Simulation summary

Mg2PN3 [Cmc21] by r2SCAN meta-GGA → longest distance from P to its first shell of neighbours 1.694 Å
KAuSe [#63] by r2SCAN meta-GGA → lattice constant a 6.512 Å, lattice constant b 8.129 Å, lattice constant c 6.804 Å, density 5.810 g/cm³, mean distance to the nearest neighbour 2.730 Å; vs experimental value: a = 6.494, b = 8.107, c = 6.672 Å (diffraction, on the paper's own axes)
GaAl3N4 [C2/m], -1% biaxial strain in the (001) plane by DFT (PBEsol) (remark: without LO-TO splitting) → highest zone-center phonon 731 cm⁻¹
LuHAt$_{2}$ [#194] by HSE06+D3(BJ) (remark: doubtful: it includes the strain energy of another functional's geometry) → formation energy -1.3 eV per atom
GdTmIn [#194] by HSE06 hybrid DFT → density of states within about 0.4 eV of the Fermi level 0.704 states/eV per atom, spin polarisation near the Fermi level -57.74 %, largest spin moment on one atom 7.091 μB
C [Fd-3m], -1% uniaxial strain along [110] by PET-OMat-S (machine-learned potential) → mean lattice thermal conductivity at 300 K 2286 W/(m K), mean lattice thermal conductivity at 300 K with a single isotope of each element 3232 W/(m K); vs experimental value: unstrained C (diamond, Fd-3m): thermal conductivity 19.5 W/(cm K), or 1950 W/(m K) (300 K)
NiGaO$_{3}$ [#194], biaxial ε$_{∥}$ = -0.5%, (11$\bar{2}$0) plane by r2SCAN meta-GGA (remark: without LO-TO splitting) → highest zone-center phonon 732 cm⁻¹
CoPtCu$_{10}$ [#12] by HSE06 hybrid DFT → theoretical band gap 0.0 eV
Rh$_{2}$Ni$_{2}$Mg$_{3}$In [#69], biaxial ε$_{∥}$ = -1.5%, (100) plane by r2SCAN meta-GGA → volume 14 Å³ per atom
LiAlO$_{2}$ [#122] by HISS → theoretical smallest direct gap 8.356 eV
LiLa$_{2}$NbO$_{6}$ [#146] by r2SCAN meta-GGA (remark: doubtful) → lowest optical phonon at the zone centre (negative if imaginary) -51.47 cm⁻¹, mean electronic relative permittivity 4.708, long-wavelength refractive index (mean over directions) 2.170, birefringence (extraordinary less ordinary index) -0.088
ScI3 [R-3], -1.5% biaxial strain in the (0001) plane by rVV10 → volume 37 Å³ per atom